compound & space group & system & method & remark & result & measured \\
\hline
GeSi3O8 & Cmmm & - & PBE0@PBE & - & calculated widest band gap in the vicinity of the Fermi level 6.707 eV; calculated ε(lowest unoccupied) − ε(highest occupied) 6.707 eV & - \\
ordered AgBr0.25Cl0.75 & Pm-3m & - & PBEsol & doubtful: it includes the strain energy of another functional's geometry & energy relative to the composition-weighted average of AgCl and AgBr in their Fm-3m forms 4.503 meV atom⁻¹ & - \\
ordered Ge2.5Si0.5N4 & I-4 & - & PBEsol & - & lattice constant a 6.769 Å; cell length c 6.711 Å & - \\
SnGeSb4Te8 & Cm & two-dimensional structure, 2 layers thick & PBE+D3(BJ) & - & cleaving energy 0.5 J/m² & - \\
CuSnO2 & P4mm & two-dimensional structure, 2 layers thick & PBE+D3(BJ) & doubtful & electron work function 5.1 eV & - \\
Nb & Im-3m & (111) surface, 4.7 Å film & rev-vdW-DF2 & - & density of electronic states g(E) within roughly 0.2 eV on either side of the Fermi level 0.863 states/eV per atom & - \\
zinc-blende tantalum(IV) carbide (110) & - & d_slab = 3.4 Å & revPBE & - & electron work function 4.3 eV & TaC (Fm-3m): work function = 3.93 eV (298 K) \\
CsRbSnI2Br4 & I-4m2 & - & revTPSS & - & volume 40 Å³/atom & - \\
Mn4Ru2SiGe & P-4m2 & - & PBEsol & doubtful & density ρ 9.012 g/cm³; average nearest-neighbor distance ⟨dNN⟩ 2.492 Å; average distance between Si and its 8 nearest neighbours 2.486 Å; average distance between Ge and its 8 nearest neighbours 2.516 Å & - \\
Zn2SSe & P3m1 & (11-20) surface, 7.8 Å film & PBEsol+D3(BJ) & doubtful: it includes the strain energy of another functional's geometry & E_surf 0.6 J/m² & - \\
calcite-type gallium orthoborate & - & Si_B defect, sublattice concentration 1/8 & MACE-MPA-0 (machine-learned potential) & - & substitution energy 0.5 eV & - \\
HfSn3S8 & R-3m & neutral S vacancy (next to 1 Hf and 2 Sn), 24-atom cell, from the pure elements & r2SCAN & doubtful: it includes the strain energy of another functional's geometry & formation enthalpy 1.7 eV & - \\
bct indium metal (001) & - & d_slab = 18.0 Å & PET-OMAD-S (machine-learned potential) & doubtful & E_surf 0.4 J/m² & In (I4/mmm): mean surface energy = 0.674 J/m² (high temperature, near melting point) \\
α-tin(II) oxide & - & two-dimensional structure, 3 layers thick & PBE+D3 & - & CBM depth below vacuum 3.8 eV & SnO (P4/nmm): electron affinity = 3.8 eV (printed film about 4 nm thick, UPS) \\
CoB & Pnma & - & SevenNet-0 (machine-learned potential) & - & volume 8 Å³/atom & volume = 7.86 Å³/atom (diffraction) \\
Nb2Mo3 (100) & C2/m & d_slab = 19.4 Å & r2SCAN & - & density of electronic states g(E) within roughly 0.2 eV on either side of the Fermi level 0.607 states/eV per atom & - \\
Sb3Se8 & R-3 & - & PET-OMAD-S (machine-learned potential) & - & B0 41 GPa & - \\
ordered Ga0.5Al0.5P & P3m1 & - & PBE & - & volume 21 Å³/atom & - \\
ordered Ga0.5Al0.5N & Cm & neutral Vac_Al defect (site 3 of 3), 24 atoms/cell & LDA & doubtful: the moment doesn't fit the electron count, so bands are partly filled on this k-mesh & net spin magnetization integrated over the cell 1.189 μB; maximum atom-resolved spin moment 0.209 μB & - \\
hexagonal trisodium bismuthide (0001) & P63/mmc & d_slab = 14.4 Å & HSE06 & - & calculated bandgap 0.5 eV & Na3Bi (6-layer polytype, P63/mmc): band gap = 0.07 eV (film, 3 layers, 4.5 K, scanning tunnelling spectroscopy) \\
Li4SeSO8 & P-1 & - & r2SCAN+rVV10 & doubtful & reciprocal of the direction-averaged inverse hole effective mass 8.369 m_0 & - \\
Al4P2S3 & - & (11-20)-oriented film, slab thickness of about 8 Å, surface indexed in the ordered cell & PBE & - & calculated bandgap 0.0 eV & - \\
spinel zinc gallium oxide & Fd-3m & neutral Ga_Zn defect, 28-atom simulation cell, with respect to the elemental phases & PBEsol & - & formation enthalpy 0.9 eV & - \\
Mo2WSn6 & C222 & - & PBE & - & isotropic shear modulus μ (Hill approximation) 70.01 GPa; isotropic Young's modulus in the Voigt–Reuss–Hill (VRH) scheme 177.1 GPa; highest phonon frequency at q = 0 for the cell used in the calculation 205.3 cm^-1; energy relative to the composition-weighted average of MoSn2 and WSn2 in their P6222 forms -2.812 meV atom⁻¹; Hill-averaged Poisson ratio 0.265; longitudinal sound speed in the polycrystalline material 4.657 km/s & - \\